Simulation summary

With r2SCAN, we obtain for GeOSe (space group P213) (remark: doubtful) a DOS within ~0.4 eV of E_F of 0.059 states/eV per atom.
With r2SCAN+rVV10, we obtain for Nb2WMoS8 (space group Cm, monoclinic) (remark: doubtful) a DOS within ~0.4 eV of E_F of 0.413 states/eV per atom.
Calculations on Hf3Ta3BC5 (space group Cm, monoclinic) ((001) in-plane biaxial strain of +1.6%, no out-of-plane cell relaxation) with PBEsol yield a DOS within ~0.4 eV of E_F of 0.273 states/eV per atom, an energy relative to the unstrained structure of 12.45 meV/atom and a mean in-plane stress (negative in compression) of 10.23 GPa.
With PBE+D3(BJ), we obtain for WMo2VTe8 (space group Pm) (+1% biaxial strain in the (001) plane, other dimensions held) a DOS within ~0.4 eV of E_F of 0.375 states/eV per atom, an energy relative to the unstrained structure of 2.713 meV/atom and a mean in-plane stress (negative in compression) of 1.784 GPa.
Calculations on CuAsO (space group Pnma, orthorhombic) with r2SCAN+rVV10 yield a DOS within ~0.4 eV of E_F of 0.099 states/eV per atom.
With PBEsol, we obtain for Ir2RuPtSi8 (space group Pmm2, orthorhombic) a DOS within ~0.4 eV of E_F of 0.380 states/eV per atom.
Calculations on PtPb4 (space group Ccce) with LDA yield a DOS within ~0.4 eV of E_F of 0.426 states/eV per atom.
With PBE+D3(BJ), we obtain for VW2NbS8 (space group Pmm2, orthorhombic) (-1% axial strain in the [100] direction) a DOS within ~0.4 eV of E_F of 0.312 states/eV per atom, a spin polarization around the Fermi energy of -12.82 %, an energy relative to the unstrained structure of 1.217 meV/atom and a uniaxial stress (tension positive) of -2.068 GPa.
With PBEsol, we obtain for WS3 (space group P6/mmm, hexagonal) a DOS within ~0.4 eV of E_F of 0.523 states/eV per atom.
Calculations on PdPt2Co3O6 (space group C2/m, monoclinic) ((001)-plane biaxial strain: -1.2%) with PBE yield a DOS within ~0.4 eV of E_F of 0.270 states/eV per atom.
With r2SCAN, we obtain for Fe3TlTe3 (space group P63/m) a DOS within ~0.4 eV of E_F of 0.688 states/eV per atom, a spin polarization around the Fermi energy of 0.66 % and a largest on-site spin moment of 2.548 Bohr magnetons.
With PBE, we obtain for Mg3Ru2 (space group P4132, cubic) ((001)-plane biaxial strain: +1%) a DOS within ~0.4 eV of E_F of 0.534 states/eV per atom, an energy relative to the unstrained structure of 1.574 meV/atom and a mean in-plane stress (negative in compression) of 1.552 GPa.
Calculations on HfNbTi2O8 (space group Pmmm) (at 8 GPa) with TPSS yield a DOS within ~0.4 eV of E_F of 0.372 states/eV per atom.
With LDA, we obtain for Mn3SnC (space group R-3m, rhombohedral) a DOS within ~0.4 eV of E_F of 0.939 states/eV per atom and a largest on-site spin moment of 1.398 Bohr magnetons. Experiment gives Mn3SnC (cubic antiperovskite, Pm-3m) an ordered moment of 2.4 μB (powder, for Mn, neutron diffraction).
With PBE, we obtain for Ru11Pt (space group Pmm2, orthorhombic) (+0.75% axial strain in the [100] direction) a DOS within ~0.4 eV of E_F of 0.913 states/eV per atom, an energy relative to the unstrained structure of 1.001 meV/atom and a uniaxial stress (tension positive) of 3.260 GPa.
Calculations on TiMo2NbO8 (space group Cmm2, orthorhombic) with PBE yield a DOS within ~0.4 eV of E_F of 0.440 states/eV per atom.
Calculations on Al4ZrC4 (space group P-3m1, trigonal) (at a pressure of 4 GPa) with PBE yield a DOS within ~0.4 eV of E_F of 0.120 states/eV per atom.
Calculations on NiAs (space group Cmc21, orthorhombic) with r2SCAN yield a DOS within ~0.4 eV of E_F of 0.480 states/eV per atom.
With SCAN, we obtain for Nb6Zn7 (space group R-3m) a DOS within ~0.4 eV of E_F of 0.565 states/eV per atom.
Calculations on BiScPI (space group P3m1) with PBE+D3(BJ) yield a DOS within ~0.4 eV of E_F of 0.558 states/eV per atom.
With PBEsol, we obtain for CoAgAl2 (space group P4/mmm, tetragonal) (AFM stacking of FM (100) layers) a DOS within ~0.4 eV of E_F of 0.461 states/eV per atom, a largest on-site spin moment of 0.216 Bohr magnetons and a relative energy (reference: run with ferromagnetic initial moments) of 21.25 meV per Co atom.
Calculations on CeNO4 (space group Cmcm) (-3% uniaxial strain along [100]) with PBE (remark: doubtful) yield a DOS within ~0.4 eV of E_F of 0.761 states/eV per atom and a spin polarization around the Fermi energy of 83.22 %.
With PBEsol, we obtain for GaAl7As8 (space group C2/m, monoclinic) a DOS within ~0.4 eV of E_F of 0.251 states/eV per atom.
With vdW-DF-cx, we obtain for ZrTi6N7 (space group C2/m, monoclinic) ((001) in-plane biaxial strain of +1.6%, no out-of-plane cell relaxation) a DOS within ~0.4 eV of E_F of 0.439 states/eV per atom.